First-principles data

| Formula | Space group | Theory | Volume [Å³/atom] | measured |
|---|---|---|---|---|
| barium boride BaB₆ | Pm-3m | HSEsol | 10.9 | volume = 11.11 Å³/atom (diffraction) |
| Nb₂AlC MAX phase | - | r2SCAN+rVV10 | 14.5 | - |
| beta-CdTeO₃ | - | DFT (PBEsol) | 14.7 | volume = 14.95 Å³/atom (293 K, diffraction) |
| monoclinic As₂Te₃ | - | BEEF-vdW | 31.7 | volume = 28.45 Å³/atom (diffraction) |
| blythite (Mn₅Si₃O₁₂) | - | r2SCAN+U | 10.4 | volume = 10.40 Å³/atom (diffraction) |
| Sn₂P₂Se₆ | P2₁/c | OFR2 | 25.3 | volume = 25.25 Å³/atom (diffraction) |
| Ba2YCu3O7 | Pmmm | revPBE+D3 | 13.3 | volume = 13.25 Å³/atom (diffraction) |
| Li₂SO₄·H₂O | P2₁ | r2SCAN meta-GGA | 10.3 | volume = 10.33 Å³/atom (diffraction) |
| B2 IrAl | - | r2SCAN+D4 | 13.3 | - |
| manganese niobium oxide Mn₄Nb₂O₉ | P-3c1 | r2SCANh | 11.5 | volume = 11.74 Å³/atom (diffraction) |
| Ru-Ga compound RuGa₂ | Fddd | MS2 | 13.9 | - |
| neodymium nickel boride Nd₃Ni₁₃B₂ | P6/mmm | r2SCAN+D4 | 12.9 | volume = 13.14 Å³/atom (diffraction) |